First-principles data

Compound & Symmetry & System & Theory & Remark & Result & observed \\
\hline
V$_6$NbTa$_3$Si$_6$ & Amm2, no. 38 & - & r²SCAN & - & cell parameter a 4.889 Å; b-axis lattice constant 12.91 Å; c-axis lattice parameter 7.111 Å & - \\
Al$_3$CuY$_3$ & P-1, no. 2 & Ga$_\text{Al}$ (next to 2 Al), 1/12 substitution & r2SCAN+SOC & - & electronic DOS in a window of about ±0.4 eV centered on the Fermi energy 0.721 states/eV per atom & - \\
CoNbAs & Pnma, no. 62 & (010) face, t$_{film}$ = 5.6 Å & vdW-DF2 & - & work function φ 4.70 eV & - \\
Zn$_6$Cd$_2$S$_5$Te$_3$ & P3m1, no. 156 & O$_\text{i}$ (q = 0), 48-atom supercell & HSE12s & - & theoretical maximum gap around the Fermi energy 1.233 eV; theoretical electronic gap between occupied and empty levels 1.233 eV & - \\
Hf$_5$Si$_3$ & P6$_3$/mcm, no. 193 & Sn$_\text{Si}$, 1/18 substitution & PET-OMat-S (machine-learned potential) & - & substitution energy E$_{sub}$ 1.27 eV & - \\
SnZr$_3$ & - & thin (001)-oriented layer, thickness ~10 Å, Al replacing the outermost Sn atoms & MGGAC & - & work function φ 4.15 eV & - \\
NiYSiN & - & thin (100)-oriented layer, ≈7-Å-thick layer with the outermost Ni substituted by Fe, indices in the ordered crystal's lattice basis & LDA & - & electronic DOS in a window of about ±0.2 eV centered on the Fermi energy 0.686 states/eV per atom; spin polarisation near the Fermi level -24.91 %; maximum local spin moment 1.633 Bohr magnetons & - \\
BaSrCdHg3 & R3m & - & AM05 & - & theoretical band gap 0.00 eV & - \\
CuY$_3$O$_6$ & P-1, no. 2 & - & PBEsol+U & - & theoretical lowest direct bandgap 1.033 eV & - \\
Mn$_2$Cu$_2$Ca$_3$As$_4$ & P-3m1, no. 164 & V$_\text{Cu}$ (q = 0), 33-site supercell, all Δμ = 0 relative to the elemental phases & r²SCAN & - & E$_{form}$ 0.26 eV & - \\
Ga$_6$PAs$_2$Sb$_3$ & Cm, no. 8 & - & HSE06 & - & average volume per atom 25.3 Å^3/atom & - \\
SnAu$_2$BaS$_4$ & I222, no. 23 & (010) face, t$_{film}$ = 11.5 Å & MS0 & - & ionisation energy 6.06 eV & - \\
TaLaBa$_2$O$_6$ & C2/m, no. 12 & Sc$_\text{Ta}$, 1/4 substitution & optB88-vdW & - & net μ$_{spin}$ per cell 2 Bohr magnetons; maximum local spin moment 0.239 Bohr magnetons & - \\
Mn2B & I4/mcm & (101) surface, 6.3 Å film & r²SCAN & doubtful: it includes the strain energy of another functional's geometry & specific surface energy 3.79 J/m² & - \\
Zn$_4$TeSe$_3$ & R-3m, no. 166 & - & HSE06+D3 & - & calculated density 5.276 g/cm³; mean nearest-neighbour distance 2.476 Å; cell parameter a 8.218 Å; c-axis lattice parameter 20.21 Å; average nearest-neighbor distance around Te (CN = 4) 2.675 Å; average nearest-neighbor distance around Se (CN = 4) 2.496 Å & - \\
PtIrBaS$_2$O$_4$ & C2, no. 5 & - & OFR2 & - & electronic DOS in a window of about ±0.4 eV centered on the Fermi energy 0.535 states/eV per atom; spin polarisation near the Fermi level -8.66 %; maximum local spin moment 0.974 Bohr magnetons & - \\
Cd$_5$SeTe$_4$ & I-4m2, no. 119 & Se$_\text{Te}$ (q = 0) (site 2 of 2), 30-atom supercell & r²SCAN & - & theoretical maximum gap around the Fermi energy 0.998 eV; theoretical electronic gap between occupied and empty levels 0.998 eV & undoped Cd5SeTe4 (alloy, F-43m): band gap 1.43 eV (photoluminescence) \\
AlGaS$_3$ & R32, no. 155 & - & r²SCAN & - & cell parameter a 6.096 Å; c-axis lattice parameter 16.52 Å & - \\
rhombohedral BaBiO3 & R-3 & (10-10) surface, 7.1 Å film & HSE06 & - & theoretical lowest direct bandgap 2.115 eV & - \\
Al3PSb2 & P3m1 & Si substituting for P (site 2 of 2), 1 in 8 & BEEF-vdW & - & theoretical maximum gap around the Fermi energy 0.387 eV; theoretical electronic gap between occupied and empty levels 0.000 eV & - \\
Sn$_4$Pb$_4$S$_7$Se & Pm, no. 6 & V$_\text{S}$ (q = 0) (site 7 of 7), 32-site supercell, all Δμ = 0 relative to the elemental phases & HSE06 & doubtful: it includes the strain energy of another functional's geometry & E$_{form}$ 1.87 eV & - \\
GaVO$_3$ & Cmcm, no. 63 & - & GGA-PBEsol & not the ground state; without LO-TO splitting & highest phonon wavenumber at q = 0 (without LO–TO splitting) 691 cm^-1 & - \\
La3Ir8In & R3m & Sn substituting for In, 1 in 4 & MS-B86bl & - & electronic DOS in a window of about ±0.4 eV centered on the Fermi energy 0.911 states/eV per atom & - \\
trigonal W₂SSeTe₂ & P3m1 & - & r2SCAN+D3(BJ) & - & cell parameter a 3.372 Å; c-axis lattice parameter 13.47 Å & - \\
Hf2Co4Ga3 & C2/m & - & GGA-PBEsol & - & shortest interatomic distance 2.392 Å & - \\
zincblende ZnTe & - & - & HSE06 & - & theoretical maximum gap around the Fermi energy 2.240 eV; theoretical electronic gap between occupied and empty levels 2.240 eV & band gap 2.28 eV (298 K) \\
ZrHg$_3$Se$_2$Br$_6$ & P2$_1$/c, no. 14 & (001) face, t$_{film}$ = 13.5 Å & HSE06 & - & ionisation energy 6.64 eV & - \\
Hf2Pd3Ag & P4mm & (110) surface, 7.3 Å film & PET-OMat-S (machine-learned potential) & - & specific surface energy 1.43 J/m² & - \\
CuAgPS$_4$ & I-4, no. 82 & As$_\text{P}$, 1/5 substitution & LDA & doubtful: it includes the strain energy of another functional's geometry & substitution energy E$_{sub}$ 1.37 eV & - \\
NbZrHf$_2$N$_4$ & R-3m, no. 166 & (11-20) face, t$_{film}$ = 7.9 Å & LDA & - & work function φ 3.28 eV & - \\
GaRhLa & P-62m, no. 189 & (10-10) face, t$_{film}$ = 6.1 Å & HSE06 & - & theoretical band gap 0.00 eV & - \\
Ti3Al7 & C2/m & - & SCAN+rVV10 & doubtful: it includes the strain energy of another functional's geometry & E$_{form}$ -0.44 eV per atom & - \\